First-principles data

Crystal, Space group, Case, Method, Remark, Result, lab value
CuHg2GaTe3S, Cm, +1.2% biaxial strain in the (001) plane, HSE, -, calculated minimum vertical band gap 0.685 eV; energy relative to the unstrained structure 1.328 meV per atom; ⟨σ∥⟩ (tension positive) 0.610 GPa, -
Ta2VFeCo2, "C2/m, no. 12", -, r²SCAN-L, doubtful: it includes the strain energy of another functional's geometry, Ta2VFe3–Ta2VCo3 mixing energy (R-3m endmembers as reference) 19.29 meV per atom, -
Pt5InAs, "P4/mmm, no. 123", -, GGA-PBEsol, -, formation enthalpy -0.35 eV/atom, -
ZrRhPtPd, "Pmmm, no. 47", -, r²SCAN, -, resistivity ρ at 300 K 20.2 uOhm cm, -
Sc3VO4Cl4, "Fmm2, no. 42", -, rVV10, -, lowest Γ-point phonon frequency excluding acoustic modes (imaginary reported as negative) 81.72 1/cm, -
NbMo2Al, "Ama2, no. 40", -, HSE, -, calculated band gap 0.00 eV, -
In2PAs, "R-3m, no. 166", -, PET-OMat-S (machine-learned potential), -, average volume per atom 28.4 A^3/atom, -
TiCuZnAl, Pmmm, -, HSE, doubtful: it relaxed to a cell whose proportions differ from the given one's by over 8%, isotropic aggregate VS 2.910 km s⁻¹; θD^el 397.1 K, -
HfZr2S2Se4, "P3m1, no. 156", -, PET-OMAD-S+D3(BJ) (machine-learned potential), -, modulus of rigidity (Hill average) 32.60 GPa; E_VRH 79.19 GPa; stiffness matrix element C11 118.9 GPa; stiffness matrix element C12 24.64 GPa; stiffness matrix element C13 18.77 GPa; stiffness matrix element C33 69.09 GPa, -
TaGaSeCl4, "C2, no. 5", -, GLLB-SC, -, calculated minimum vertical band gap 2.735 eV, -
MgNi2Cu3, "P6/mmm, no. 191", -, PET-OMat-S (machine-learned potential), -, modulus of rigidity (Hill average) 61.15 GPa; E_VRH 156.9 GPa; stiffness matrix element C11 197.5 GPa; stiffness matrix element C12 80.91 GPa; stiffness matrix element C13 71.16 GPa; stiffness matrix element C33 245.0 GPa, -
Rb2PbCd2Te4, "C2/m, no. 12", -, PET-MAD-S 1.6 (machine-learned potential), -, lowest Γ-point phonon frequency excluding acoustic modes (imaginary reported as negative) 31.40 1/cm, -
RuPdP, "F-43m, no. 216", -, LAK, doubtful, DOS near EF (about ±0.4 eV) 0.465 states/eV per atom, -
NbAs, I41md, -2.4% biaxial strain in the (100) plane, PET-MAD-S 1.6 (machine-learned potential), without LO-TO splitting, highest Γ-point phonon frequency 283 1/cm, "unstrained NbAs (body-centred tetragonal, non-centrosymmetric (C4v), I41md): highest zone-centre phonon = 275 cm⁻¹ (single crystal, 300 K, Raman spectroscopy)"
Ta2NbCN2, "Pm, no. 6", -, GGA-PBEsol, -, DOS near EF (about ±0.4 eV) 0.254 states/eV per atom, -
L10 NiFe, -, (110) plane strained biaxially by +1.5%, DFT-LDA, without LO-TO splitting, highest Γ-point phonon frequency 291 1/cm, -